formula & space group & theory & volume [Å³/atom] & lab value \\
\hline
HgCsF$_{2}$ & P2$_{1}$/c, no. 14 & r2SCAN meta-GGA & 24.6 & - \\
Al$_{4}$Co$_{5}$Nb & P4/mmm, no. 123 & r2SCAN meta-GGA & 12.0 & - \\
Ti2TaPt9 & P4/mmm & r2SCAN meta-GGA & 15.3 & - \\
CuBa$_{2}$Sb$_{2}$ & C2/m, no. 12 & r2SCAN+rVV10 & 32.9 & - \\
ZnAu$_{2}$Mg$_{5}$ & Pbam, no. 55 & r2SCAN meta-GGA & 18.2 & - \\
Co6Si2B & P-62m & r2SCAN meta-GGA & 10.0 & - \\
ZnAuRhNb & P4mm, no. 99 & r2SCAN meta-GGA & 15.5 & - \\
MnCo$_{2}$Te$_{6}$ & C2/m, no. 12 & r2SCAN+rVV10 & 24.5 & - \\
Zn$_{3}$Au$_{3}$Cu$_{5}$ & Cm, no. 8 & r2SCAN meta-GGA & 14.2 & - \\
Cs2Al2O(OH)6 & Aea2 & r2SCAN meta-GGA & 12.9 & - \\
Au2PtIn & P4/mmm & r2SCAN meta-GGA & 17.5 & - \\
C$_{9}$H$_{12}$O$_{5}$ & P2$_{1}$, no. 4 & r2SCAN+rVV10 & 8.4 & - \\
CaCuW2O8 & P-1 & r2SCAN meta-GGA & 12.6 & - \\
AgCu$_{4}$Tb & F$\bar{4}$3m, no. 216 & r2SCAN meta-GGA & 14.8 & - \\
Ga$_{2}$CaO$_{4}$ & Pbcm, no. 57 & r2SCAN meta-GGA & 11.8 & Ga2CaO4 (P21/c): volume = 13.29 Å³/atom (diffraction) \\
Rb4Mg3F10 & I4/mmm & r2SCAN meta-GGA & 14.5 & - \\
Ta$_{5}$TiC$_{4}$ & C2/m, no. 12 & r2SCAN meta-GGA & 12.6 & - \\
Hf$_{2}$SiP$_{3}$ & P$\bar{4}$m2, no. 115 & r2SCAN meta-GGA & 16.4 & - \\
Cu$_{2}$KF$_{8}$ & I422, no. 97 & r2SCAN meta-GGA & 15.9 & - \\
C$_{21}$H$_{19}$P & P1, no. 1 & r2SCAN+rVV10 & 9.3 & volume = 9.92 Å³/atom (200 K, diffraction) \\
MnNb$_{2}$Si$_{2}$ & C2/m, no. 12 & r2SCAN meta-GGA & 14.7 & - \\
Ba$_{2}$Sb & I4/mmm, no. 139 & r2SCAN+rVV10 & 42.6 & - \\
Mn$_{4}$NiO$_{8}$ & C2/m, no. 12 & r2SCAN+U & 11.2 & - \\
CoTaTi & Fmmm, no. 69 & r2SCAN meta-GGA & 15.0 & - \\